Calculated properties

- Ca3MnN3 (Cmcm, orthorhombic): DFT-r2SCAN V/N 15 A^3/atom
- ordered In0.5Al0.5Bi (I-42d, tetragonal): DFT-r2SCAN V/N 35 A^3/atom
- LiZn3Ga (P21/m, monoclinic): DFT-r2SCAN V/N 15 A^3/atom
- wurtzite-stannite CZTS: DFT-r2SCAN V/N 20 A^3/atom; vs experimental value: Cu2ZnSnS4 (I-4): volume 20.02 Å³/atom (293 K, diffraction)
- Ca2Mn3O8 (C2/m, monoclinic): DFT-r2SCAN V/N 11 A^3/atom; vs experimental value: volume 11.53 Å³/atom (diffraction)
- CdFe2(AsO4)2(OH)2 (P21/c, monoclinic): r2SCAN+U V/N 12 A^3/atom
- Sc5Ge4 (Cmce): DFT-r2SCAN V/N 20 A^3/atom
- RbLuZnSe3 (Cmcm, orthorhombic): r2SCAN+rVV10 V/N 27 A^3/atom